{"formula": "TaSeS", "sg": "R3m", "xc": "r2SCAN meta-GGA", "density [g/cm³]": 7.60, "energy above competing phases [meV/atom]": 21, "cohesive energy [eV/atom]": 5.53, "states at Fermi level [per eV per atom]": 0.56}
{"formula": "ZnF2 (zinc difluoride)", "sg": "I41/amd", "xc": "HSE06 hybrid DFT", "calculated least direct gap [eV]": 7.02, "observed": "ZnF2 (P42/mnm): band gap = 7.0 eV"}
{"formula": "Ag2GaBSe4", "sg": "Pc", "xc": "r2SCAN meta-GGA", "electronic permittivity": 7.86}
{"formula": "Nb3Co2Rh4B6", "sg": "P1", "xc": "r2SCAN meta-GGA", "remark": "the magnetic order is undecided", "largest atomic moment [μB]": 0.22, "magnetisation [T]": 0.01, "size of the spin polarisation at Fermi level [%]": 9, "lead of parallel spins over the best other order [meV per magnetic atom]": 1}
{"formula": "Hg2MoO4·H2O", "sg": "C2/c", "case": "treated as non-magnetic", "xc": "r2SCAN+rVV10", "formation energy [eV/atom]": -1.3}
{"formula": "Ba3I2F4", "sg": "I4/mmm", "xc": "r2SCAN meta-GGA", "density [g/cm³]": 5.15, "energy above competing phases [meV/atom]": 11, "cohesive energy [eV/atom]": 4.87}
{"formula": "K2PdTe2", "sg": "Immm", "xc": "r2SCAN+rVV10", "formation energy [eV/atom]": -0.9}
{"formula": "CsKSn2P2", "sg": "P63/mmc", "xc": "an independent-particle absorption spectrum (r2SCAN, shifted to HSE06's gap)", "photon energy at which absorption reaches 1 per μm [eV]": 1.23, "electronic permittivity by independent particles": 8.52, "calculated height of the onset of absorption above the band gap [eV]": 0.24}
{"formula": "Ca3GeO", "sg": "P-62c", "xc": "r2SCAN meta-GGA", "volume [Å³/atom]": 21, "observed": "Ca3GeO (Pm-3m): volume = 21.14 Å³/atom (diffraction)"}
{"formula": "Li2ZnF4", "sg": "C2/m", "xc": "r2SCAN+rVV10", "static dielectric constant": 7}
{"formula": "Ti3Sb", "sg": "Pm-3n", "xc": "linear response in PBEsol", "electron-phonon coupling λ": 1.52, "observed": "electron–phonon coupling constant = 0.74 (polycrystal, by McMillan's formula, inverted McMillan formula from Tc and the Debye temperature)"}
{"formula": "Li5Pt2", "sg": "Ibam", "xc": "r2SCAN+rVV10", "magnetic moment [μB/atom]": 0.0}
{"formula": "RbPH2S4", "sg": "Fdd2", "xc": "DD-r2SCANH with spin-orbit coupling", "calculated band gap [eV]": 5.2}
{"formula": "K2ZrS3", "sg": "Cmc21", "case": "gap: HSE06, wavelength: 589, thickness: 500", "xc": "r2SCAN+rVV10 with independent particles and HSE06's gap", "electronic permittivity by independent particles": 4.42}
{"formula": "LaB3O6 (lanthanum metaborate)", "sg": "C2/c", "xc": "r2SCAN+rVV10", "formation energy [eV/atom]": -3.0}
{"formula": "NbHS2", "sg": "R3m", "xc": "rev-vdW-DF2", "formation energy [eV/atom]": -0.9}
{"formula": "Ca2ScSbO6", "sg": "Fm-3m", "xc": "r2SCAN+rVV10", "magnetic moment [μB/atom]": 0.0}
{"formula": "Cd3SCl4", "sg": "R3m", "xc": "r2SCAN+D4", "formation energy [eV/atom]": -1.2}
{"formula": "PbTh2N2", "sg": "I4/mmm", "xc": "r2SCAN meta-GGA", "magnetic moment [μB/atom]": 0.0}
{"formula": "Ca2AgReO6", "sg": "P21/c", "case": "temperature: 300", "xc": "Boltzmann equation in PET-MAD, on a structure that the potential relaxed and DFT didn't", "mean lattice thermal conductivity at 300 K by the Boltzmann equation in a learned potential [W/(m K)]": 1.48, "lattice thermal conductivity in its best direction at 300 K by the Boltzmann equation in a learned potential [W/(m K)]": 1.71, "lattice thermal conductivity in its worst direction at 300 K by the Boltzmann equation in a learned potential [W/(m K)]": 1.27, "ratio of the best direction's lattice thermal conductivity to the worst's at 300 K by the Boltzmann equation in a learned potential": 1.34, "mean lattice thermal conductivity with one isotope of each element at 300 K by the Boltzmann equation in a learned potential [W/(m K)]": 1.49, "mean width of the phonons, as a share of their frequency, at 300 K by the Boltzmann equation in a learned potential [%]": 5.3}
{"formula": "Y2ZnGe2", "sg": "P4/mbm", "xc": "r2SCAN meta-GGA", "volume [Å³/atom]": 21}
{"formula": "K3PdF5", "sg": "P4/mbm", "xc": "r2SCAN+rVV10", "magnetic moment [μB/atom]": 0.0}
{"formula": "PdZr2SeS3", "sg": "Pm", "xc": "r2SCAN meta-GGA", "hole mass in the heaviest direction [mₑ]": 1.75, "density-of-states mass of the holes [mₑ]": 0.62, "holes' distance to the next band at their edge [eV]": 0.26, "holes' least distance to the next band, among the states near their edge [eV]": 0.22}
{"formula": "GaS (gallium(II) sulfide)", "sg": "Pnnm", "xc": "r2SCAN meta-GGA", "electron effective mass [m_e]": 0.71}
{"formula": "LaInBi2", "sg": "Cmcm", "xc": "r2SCAN meta-GGA", "volume [Å³/atom]": 33}
{"formula": "Ba2CaPbF8", "sg": "P4/mmm", "xc": "r2SCAN meta-GGA", "density [g/cm³]": 5.34, "energy above competing phases [meV/atom]": 36, "cohesive energy [eV/atom]": 5.09}
{"formula": "ZnBe2I4Br2", "sg": "Ibam", "xc": "rev-vdW-DF2", "formation energy [eV/atom]": -0.7}
{"formula": "BaNiIn2", "sg": "Cmcm", "xc": "r2SCAN meta-GGA", "density [g/cm³]": 6.58, "energy above competing phases [meV/atom]": 145}
{"formula": "KGeCl3 (potassium germanium trichloride)", "sg": "R-3", "xc": "r2SCAN+rVV10", "magnetic moment [μB/atom]": 0.0}
{"formula": "CsSrI3", "sg": "Cmcm", "xc": "r2SCAN+rVV10", "density [g/cm³]": 4.29, "energy above competing phases [meV/atom]": 0, "cohesive energy [eV/atom]": 3.33, "observed": "CsSrI3 (Cmcm): density = 4.25 g/cm³ (single crystal, Eu-doped)"}
{"formula": "CuAlSeS", "sg": "Pmm2", "xc": "HSE06 hybrid DFT", "formation energy [eV/atom]": -0.9}
{"formula": "thoreaulite (SnTa2O6)", "xc": "r2SCAN meta-GGA", "remark": "without LO-TO splitting", "highest zone-center phonon [cm-1]": 918}